Computed values

When Fe2PtPd (space group Pmmm) is calculated with BLYP, the density of states within about 0.2 eV of the Fermi energy is 0.629 states/eV per atom, the average Fermi velocity is 4.481 10⁵ m/s, the spin polarization ratio near the Fermi energy is -50.59 % and the largest on-site spin moment is 2.864 Bohr magnetons.

We ran SCAN on Sn2Pb3Ge5 (space group I-4m2) and found that its density of states within about 0.2 eV of the Fermi energy is 0.132 states/eV per atom.

When Mn3Ni3AsP2 (space group P-6) is calculated with r²SCAN (remark: not the ground state), the density of states within about 0.2 eV of the Fermi energy is 0.578 states/eV per atom, the spin polarization ratio near the Fermi energy is -18.51 % and the largest on-site spin moment is 3.286 Bohr magnetons.

We ran r²SCAN on ThCu2Sn2 (space group P4/nmm) and found that its density of states within about 0.2 eV of the Fermi energy is 0.253 states/eV per atom.

When Ba2FeSnO6 (space group P4/mmm) (-1.5% uniaxial strain along [001]) is calculated with PBE (remark: doubtful), the density of states within about 0.2 eV of the Fermi energy is 0.091 states/eV per atom and the spin polarization ratio near the Fermi energy is 17.17 %.

When Sn2HfRuO6 (space group P4/mmm) (at a pressure of 8 GPa) is calculated with revPBE, the density of states within about 0.2 eV of the Fermi energy is 0.356 states/eV per atom, the spin polarization ratio near the Fermi energy is 6.45 % and the largest on-site spin moment is 0.701 Bohr magnetons.

When Ga4NPSb2 (space group R3m) is calculated with PBEsol, the density of states within about 0.2 eV of the Fermi energy is 0.176 states/eV per atom.

We ran SCAN on CuGeAl2Te5 (space group P3m1) (remark: doubtful) and found that its density of states within about 0.2 eV of the Fermi energy is 0.408 states/eV per atom.

When C15b MgCu4Sn (uniaxially strained by +2% along [110], zero transverse strain) is calculated with PBEsol, the density of states within about 0.2 eV of the Fermi energy is 0.154 states/eV per atom, the energy difference ΔE with respect to the unstrained lattice is 3.211 meV atom⁻¹ and the σ_uniaxial (tensile > 0) is 3.839 GPa.

When Zr2NbRu3Si3 (space group Amm2) is calculated with PBE, the density of states within about 0.2 eV of the Fermi energy is 0.601 states/eV per atom.

We ran PBEsol on L12-ordered Fe3Au and found that its density of states within about 0.2 eV of the Fermi energy is 0.933 states/eV per atom, its spin polarization ratio near the Fermi energy is -66.38 %, its Hill shear modulus is 79.74 GPa, its VRH Young's modulus is 211.5 GPa, its second-order elastic constant C11 is 259.0 GPa and its second-order elastic constant C12 is 174.7 GPa.

When double perovskite Ba2CoMoO6 (at a pressure of 4.5 GPa) is calculated with LAK, the density of states within about 0.2 eV of the Fermi energy is 0.457 states/eV per atom, the spin polarization ratio near the Fermi energy is -100 % and the largest on-site spin moment is 2.764 Bohr magnetons. Measurements on Ba2CoMoO6 (Fm-3m) at ambient pressure find an ordered moment of 2 μB (for Co, 4 K, neutron diffraction).